Formula & Space group & Functional & Volume [A^3/atom] & observed \\
\hline
hexagonal AlZr5 & #189 & r2SCAN meta-GGA & 22.1 & - \\
tetragonal Sn2PdRhBa & #119 & r2SCAN meta-GGA & 25.0 & - \\
TaAu3 & P4/mmm & r2SCAN meta-GGA & 17.4 & - \\
orthorhombic dicopper tin trisulfide (Cu2SnS3) & #36 & r2SCAN meta-GGA & 20.0 & Cu2SnS3 (Cc): volume 20.06 Å³/atom (293 K, diffraction) \\
monoclinic Fe4La3CaO12 & #6 & r2SCAN+U & 11.9 & - \\
orthorhombic RuCuF7 & #74 & r2SCAN+U & 14.9 & - \\
rhombohedral InTi2P3O12 & #167 & r2SCAN+U & 13.2 & - \\
monoclinic K6OBr2Cl2 & #12 & r2SCAN+rVV10 & 32.8 & - \\
monoclinic GaTl2NaI4 & #10 & r2SCAN+rVV10 & 37.7 & - \\
tetragonal Ni5MnTe & #123 & r2SCAN meta-GGA & 13.2 & - \\
orthorhombic TiCrRb2S4 & #70 & r2SCAN+rVV10 & 28.1 & - \\
triclinic C6H34B20N2O2 & #2 & r2SCAN+rVV10 & 8.7 & - \\
triclinic C11H8Br2 & #2 & r2SCAN+rVV10 & 11.2 & volume 11.50 Å³/atom (93 K, diffraction) \\
orthorhombic AlCsH2 & #63 & r2SCAN meta-GGA & 23.9 & - \\
monoclinic CrCeNa2Se4 & #10 & r2SCAN meta-GGA & 24.4 & - \\
tetragonal Cu4Zr3Mg & #139 & r2SCAN meta-GGA & 16.7 & - \\